Calculated properties

Within LDA, a sheet of BiSbSe3 is found to have a theoretical direct gap Eg,dir of 0.838 eV.

Within PET-OMAD-S (machine-learned potential), Sn2PO4Cl in Ama2, #40 (-1.6% biaxial strain in the (001) plane) is found to have a volume per atom of 16.9 Å³/atom. As measured, unstrained Sn2PO4Cl (Ama2) has a volume of 17.37 Å³/atom (diffraction).

Within SevenNet-l3i5 (machine-learned potential), NbTeF2 in P4/mmm, #123 (remark: without LO-TO splitting) is found to have a maximum zone-center phonon frequency (no LO-TO splitting) of 460 cm^-1.

Within GGA-PBE, ordered HgSe0.4Te0.6 in R3m, #160 (+2% biaxial strain in the (001) plane) is found to have a c of 55.43 Å, a D_calc of 7.282 g/cc, an avg. NN distance rNN of 2.794 Å, a distance from tellurium to the closest atom in its first coordination shell of 2.865 Å, a d_max from Te to its first coordination shell of 2.884 Å and a strain along the (001) plane normal of -1.426 %.

Within MACE-MPA-0 (machine-learned potential), ordered Mg0.5Hg0.5Te in P3m1, #156 is found to have a formation energy from the elements of -0.54 eV/atom.

Ba5Nb2V2O15 in P-3m1, #164 was studied in PBE+U, where its a-axis length equals 5.780 Å and its c equals 11.80 Å.

ordered Ge0.75Si0.25 in P-6m2, #187 was studied in GGA-PBE, where its volume per atom equals 23.1 Å³/atom.

Na12In2CuAgO8 in Amm2, #38 was studied in MACE-MPA-0 (machine-learned potential), where its minimum optical phonon frequency ω_min at the Γ point (imaginary modes negative) equals 35.32 cm^-1.

Within PET-OMat-S (machine-learned potential), InGaO3 in R-3, #148 (-2.4% uniaxial strain along [1-100], other dimensions held) is found to have a strain energy per atom of 6.510 meV/atom and a uniaxial stress σ (positive in tension) of -7.594 GPa.

ordered SnS0.5Se1.5 in P-3m1, #164 (on the lattice of W2SSe3) was studied in r²SCAN (remark: doubtful), where its DOS within ~0.4 eV of EF equals 0.564 states/eV per atom.

ordered Ga1.5Al0.5O3 in Cm, #8 (-1.5% biaxial strain in the (001) plane) was studied in GGA-PBEsol, where its me* equals 0.28 m_0.

Sc5InN6 in C2/m, #12 (+3% biaxial strain in the (001) plane) was studied in LDA, where its theoretical direct gap Eg,dir equals 0.864 eV.

Within revPBE, MnSi2 in I4/mcm is found to have a DOS within ~0.2 eV of EF of 0.616 states/eV per atom.

Within GGA-PBEsol, RuCu2Al in Fm-3m is found to have a D_calc of 8.435 g/cc, an avg. NN distance rNN of 2.536 Å, an a-axis length of 5.857 Å and an average distance from the Cu site to its 8 nearest neighbors of 2.536 Å.

Zr3RuN4 in P-6m2, #187 was studied in PET-OMAD-S (machine-learned potential) (remark: without LO-TO splitting), where its maximum zone-center phonon frequency (no LO-TO splitting) equals 623 cm^-1.

Within PBEsol+D3, LiCaAlP2 in Pmmm, #47 (-1.5% biaxial strain in the (001) plane) is found to have a DOS within ~0.2 eV of EF of 0.497 states/eV per atom.

Within r²SCAN, NiAuSn8 in C222, #21 (+1% biaxial strain in the (001) plane) is found to have a DOS within ~0.2 eV of EF of 0.387 states/eV per atom and a mean in-plane stress (negative in compression) of 1.242 GPa.

Within GGA-PBEsol, CoNiSi4 in R-3m (+2% uniaxial strain along [11-20]) is found to have a c of 36.95 Å, a D_calc of 4.982 g/cc, an avg. NN distance rNN of 2.280 Å, a distance from silicon to the closest atom in its first coordination shell of 2.245 Å, a d_max from Si to its first coordination shell of 2.695 Å and an average lateral strain of -0.540 %.

TaNb2CN2 in P-6m2, #187 was studied in PET-OMAD-S (machine-learned potential), where its Hill-averaged shear modulus GH equals 173.2 GPa, its Young's modulus (Voigt–Reuss–Hill average) equals 433.4 GPa, its elastic tensor component C11 equals 501.0 GPa, its elastic tensor component C12 equals 163.1 GPa, its elastic tensor component C13 equals 158.5 GPa and its elastic tensor component C33 equals 669.5 GPa.

Within LAK, MgZn2Te3 in Imm2 is found to have a me* of 0.16 m_0.

Within GGA-PBEsol, monoclinic Cr3Te4 (no spin) is found to have a volume per atom of 19.2 Å³/atom.

Within GGA-PBE, Ir2PtCuAl4 in Pm, #6 is found to have a distance from copper to the closest atom in its first coordination shell of 2.642 Å and a d_max from Cu to its first coordination shell of 2.897 Å.

ordered WS0.75Se1.25 in P3m1, #156 (P3m1 order with 10% unlike pairs) was studied in r²SCAN, where its theoretical direct gap Eg,dir equals 1.165 eV.

Within r²SCAN, CoNi4Si10 in Immm, #71 (-2% biaxial strain in the (100) plane) is found to have a volume per atom of 12.5 Å³/atom.